DFT results

Cs₂LiSbCl₆ [Fm3̄m, no. 225]
functional: PBEsol
volume per atom: 28.1 Å^3/atom

body-centered cubic Na, -0.75% biaxial strain in the (111) plane
functional: rVV10
DOS within ~0.2 eV of E$_F$: 0.440 states/eV per atom
mean Fermi speed: 10.93 10⁵ m/s
direction-averaged Drude plasma frequency: 6.207 eV
unscreened plasma energy in the basal plane: 6.208 eV
Drude plasma energy ħω_p along the c axis: 6.204 eV
⟨ρλ⟩ (orientational average): 13.46 10⁻¹⁶ Ω m²
observed: unstrained Na (Im-3m): plasma energy = 5.91 eV (from optical plasma edge, core polarisation neglected), plasma energy = 5.7 eV (Drude fit to optical data); unstrained Na (bcc, Im-3m): plasma energy = 5.71 eV (optical)

γ-TeO$_2$, +3% shear strain between [010] and [001]
functional: PBEsol
static k value: 17.6
observed: unstrained TeO2 (P41212): static permittivity = 23.4 (single crystal, 298 K)

trigonal TiZn$_2$ [P-3m1], on the lattice of ScZn2
functional: HSE06
DOS within ~0.2 eV of E$_F$: 0.482 states/eV per atom

orthorhombic In$_5$Sb$_3$Te$_3$ [Pmm2]
functional: vdW-DF-cx
theoretical E$_g$: 0.00 eV

tetragonal AlN [P4$_2$/mnm]
functional: SCAN
volume per atom: 10.8 Å^3/atom
observed: AlN (P63mc): volume = 10.43 Å³/atom (diffraction)

monoclinic Cs$_2$TlInCl$_4$ [P2/m], on the lattice of Cs2TlInBr4
functional: DD-r²SCANH
theoretical E$_g$: 5.55 eV

Sr2TaNO3 [Cmcm], -2.4% biaxial strain in the (010) plane
functional: MACE-MPA-0 (machine-learned potential)
volume per atom: 14.7 Å^3/atom

cubic HfRuIrAl [F-43m], +2% uniaxial strain along [111], other dimensions held
functional: MACE-MPA-0 (machine-learned potential)
remark: without LO-TO splitting
top zone-centre optical mode: 281 cm⁻¹

monoclinic MgCdHg$_2$S$_4$ [Pm]
functional: MACE-MPA-0 (machine-learned potential)
bulk modulus B: 50 GPa

Ba3PdO4 [I4/mmm]
functional: GAM
remark: doubtful
CBM effective mass: 0.61 m_0

NiSn [P6/mmm]
functional: TM
volume per atom: 16.7 Å^3/atom
observed: NiSn (P63/mmc): volume = 18.18 Å³/atom (diffraction)

Sn3Si5GeC3 [Cm], -3% biaxial strain in the (001) plane
functional: HSE06
theoretical E$_g$: 0.24 eV

rhombohedral HfNbC [R3m]
functional: HSE06
E$_{form}$: -0.64 eV per atom

cubic PtInSi [F-43m]
functional: PET-MAD-S 1.6 (machine-learned potential)
longitudinal acoustic velocity (polycrystalline average): 3.874 km/s
polycrystalline transverse sound velocity: 1.451 km/s
θ$_D$ from the mean sound velocity: 183.6 K

rhombohedral Mg$_2$Pb$_2$SnS$_5$ [R3m]
functional: MACE-MPA-0 (machine-learned potential)
lowest optical phonon frequency at Γ (imaginary shown as negative): 29.58 cm⁻¹

Nb4Ru [I4/m]
functional: r²SCAN
D$_{calc}$: 9.225 g/cm^3
mean nearest-neighbor separation: 2.783 angstrom
cell parameter a: 7.244 angstrom
c-axis length: 3.243 angstrom
mean Nb-site bond distance (CN = 12): 2.949 angstrom

rhombohedral Sc$_2$Se$_3$ [R-3c]
functional: HSE06
lowest optical phonon frequency at Γ (imaginary shown as negative): 82.74 cm⁻¹

rhombohedral Y$_2$SeS [R3m]
functional: r²SCAN
C$_{33}$: 160.4 GPa
C$_{44}$: 65.46 GPa
ν$_H$: 0.246
longitudinal acoustic velocity (polycrystalline average): 5.514 km/s
polycrystalline transverse sound velocity: 3.198 km/s
θ$_D$ from the mean sound velocity: 373.1 K

orthorhombic Cs$_2$PbBrI$_3$ [Immm]
functional: r²SCAN
E$_{form}$: -1.56 eV per atom

monoclinic BaBeSiO$_4$ [Cm]
functional: r²SCAN+D3(BJ)-ATM
average high-frequency dielectric constant: 2.824
polarization-averaged long-wavelength refractive index: 1.680

cubic CaMgIn$_2$ [Fm-3m]
functional: HSE06
theoretical E$_g$: 0.00 eV

tetragonal HfTiO$_4$ [P-42$_1$m]
functional: HSE06
theoretical E$_g$ (direct): 4.081 eV

tetragonal AgVGe [P4/nmm], on the lattice of MgVGe
functional: PBEsol
ρλ along the c-axis: 17.58 10⁻¹⁶ Ω m²

Zr2CB [Pmma]
functional: SevenNet-0 (machine-learned potential)
bulk modulus B: 181 GPa

orthorhombic Al$_4$CSO$_3$ [Cmc2$_1$]
functional: PBEsol
volume per atom: 13.5 Å^3/atom

tetragonal Y$_2$ZrZn [P4mm]
functional: r²SCAN+SOC
volume per atom: 25.5 Å^3/atom

tetragonal Ca$_3$ZnAg$_2$ [P4/mmm]
functional: MS2
DOS within ~0.2 eV of E$_F$: 0.749 states/eV per atom

Ni2GeO4 [Fd-3m], -1% biaxial strain in the (001) plane
functional: r²SCAN
volume per atom: 9.8 Å^3/atom

rhombohedral PbHg$_2$ZnTe$_4$ [R3m]
functional: WC
CBM effective mass: 0.10 m_0

Si7Ge [P-43m]
functional: Tersoff (force field)
mixing energy relative to Ge and Si in the Fd-3m structure: 3.062 meV per atom

trigonal LaY$_2$NC$_2$ [P-3m1], +2% biaxial strain in the (0001) plane, other dimensions held
functional: HSE06
DOS within ~0.2 eV of E$_F$: 0.784 states/eV per atom
ΔE vs. the undeformed cell: 12.23 meV per atom
mean in-plane stress σ$_∥$ (positive = tensile): 5.487 GPa